WC run on Nb6NiPt (Pm-3) (remark: doubtful: it includes the strain energy of another functional's geometry) finished: energy of formation = -0.24 eV/atom
hybrid DFT (HSE06) run on trigonal Sn3S2Se2Te2 (P3m1) finished: density of states within about 0.2 eV of the Fermi level = 0.155 states/eV per atom
GFN1-xTB (tight binding) run on orthorhombic Ge2Sn5Si (Cmm2), under biaxial strain of -3% in the (001) plane (remark: doubtful: it relaxed to a cell whose proportions differ from the given one's by over 8%) finished: volume = 29.6 Å³/atom
hybrid DFT (HSE06) run on cubic neodymium indium nitride Nd3InN (Pm-3m) (remark: doubtful: the cells may be in different spin or electronic states, so their differences needn't come from the stated change) finished: volume = 26.9 Å³/atom; vs experimental value: volume = 24.70 Å³/atom (diffraction)
DFT (r2SCAN) run on Ca2LaNi (P4mm) finished: lattice constant a = 3.581 Å, lattice constant c = 9.667 Å, density = 3.720 g/cm³, mean distance to the nearest neighbour = 3.138 Å
DFT (PBEsol) run on rhombohedral lithium calcium silver bromide LiCa2AgBr6 (R3) finished: volume = 27.7 Å³/atom
r²SCAN+D4 run on hexagonal BaCdCO3F2 (P63/m), with the lattice vectors of BaZnCO3F2 finished: lowest optical phonon at the zone centre (negative if imaginary) = 72.40 cm⁻¹, mean electronic relative permittivity = 2.959, long-wavelength refractive index (mean over directions) = 1.720, birefringence (extraordinary less ordinary index) = -0.105
DFT-LDA run on orthorhombic GeSi9 (Imm2) finished: volume = 19.9 Å³/atom
DFT (r2SCAN) run on tetragonal Sr3Sc2O5Te (P4/mmm) finished: mean electronic relative permittivity = 4.653, long-wavelength refractive index (mean over directions) = 2.157
DFT-LDA run on hexagonal aluminum oxide Al2O3 (P63/mmc), under 12 GPa finished: volume = 8.4 Å³/atom; vs experimental value: Al2O3 (R-3c) at ambient pressure: volume = 8.47 Å³/atom (diffraction)
DFT (PBEsol) run on tetragonal intermetallic Ag3Al5 (P4mm) finished: volume = 16.1 Å³/atom
DFT (PBEsol) run on MoZn2 (R-3m) finished: theoretical band gap = 0.00 eV
PBEsol+D3(BJ) run on orthorhombic AgAuCuSbSe4 (P222) finished: density of states within about 0.2 eV of the Fermi level = 0.611 states/eV per atom
TM run on CuAl2-type AgIn2 finished: volume = 21.6 Å³/atom; vs experimental value: volume = 22.17 Å³/atom (diffraction)
hybrid DFT (HSE06) run on trigonal intermetallic La3In2Ga (P-3m1), -0.75% uniaxial strain parallel to [11-20] finished: theoretical band gap = 0.00 eV
r²SCAN+D3(BJ) run on monoclinic cesium gallium telluride CsGaTe2 (C2/c) (remark: doubtful: it includes the strain energy of another functional's geometry) finished: energy of formation = -0.87 eV/atom